{"formula": "H2HgGeO4", "sg": "Pmc2_1, #26", "case": "keeping the H2HgSiO4 lattice", "xc": "HSE06@PBE", "remark": "doubtful: a control may not isolate what it is meant to, or may not be quite as described", "calculated bandgap energy [eV]": 2.14}
{"formula": "InAl2Sb2As", "sg": "P3m1", "case": "at 6 GPa", "xc": "GGA-PBEsol", "hole effective mass mh* harmonically averaged over directions [m_0]": 0.162}
{"formula": "Cs2SiCl2F4", "sg": "I4/mmm", "case": "-0.5% biaxial strain in the (110) plane", "xc": "r²SCAN", "V/N [Å³/atom]": 22.3}
{"formula": "SiO2", "sg": "P6_322, #182", "xc": "GGA-PBE", "remark": "doubtful", "lowest q = 0 optical phonon frequency ν_opt (minus sign if imaginary) [cm^-1]": -43.23}
{"formula": "BiSb3Se6", "case": "ultrathin sheet", "xc": "HSE06@PBE", "calculated bandgap energy [eV]": 1.05}
{"formula": "VBC", "sg": "P-6m2, #187", "xc": "PET-OMat-S (machine-learned potential)", "formation energy [eV/atom]": -0.17}
{"formula": "MnTe", "sg": "Cmc2_1, #36", "xc": "GGA-PBEsol", "longest Te bond length in the first coordination shell [Å]": 2.666}
{"formula": "CaCuO2", "sg": "P4/mmm", "case": "+1.2% biaxial strain in the (001) plane", "experiment": "unstrained CaCuO2 (P4/mmm): a = 3.853, c = 3.177 Å (powder)", "xc": "LDA", "unit cell dimension a [Å]": 3.831, "lattice constant c [Å]": 3.083, "D_calc [g/cc]": 4.977, "average nearest-neighbour interatomic distance [Å]": 2.051, "shortest bond length from Ca to its first coordination sphere [Å]": 2.459, "longest Ca bond length in the first coordination shell [Å]": 2.459}
{"formula": "Mg2Cu", "sg": "Fddd", "case": "+1% uniaxial strain along [010]", "experiment": "Mg2Cu (Fddd): a = 5.29, c = 18.33 Å (on the paper's own axes)", "xc": "r²SCAN", "unit cell dimension a [Å]": 5.186, "cell length b [Å]": 9.038, "lattice constant c [Å]": 18.20, "D_calc [g/cc]": 3.493, "average nearest-neighbour interatomic distance [Å]": 2.670, "shortest bond length from Mg to its first coordination sphere [Å]": 2.701}
{"formula": "cubic Laves phase LuAl2", "sg": "Fd-3m, #227", "xc": "PW91", "remark": "without LO-TO splitting", "highest optical phonon frequency at Γ [cm^-1]": 428}
{"formula": "V3MoRu2B", "sg": "Fd-3m, #227", "xc": "GGA-PBE", "largest local magnetic moment (spin contribution) [μB]": 0.000}
{"formula": "A15 Mo3Pt", "sg": "Pm-3n, #223", "experiment": "volume = 15.50 Å³/atom (diffraction)", "xc": "PET-OMat-S (machine-learned potential)", "V/N [Å³/atom]": 15.7}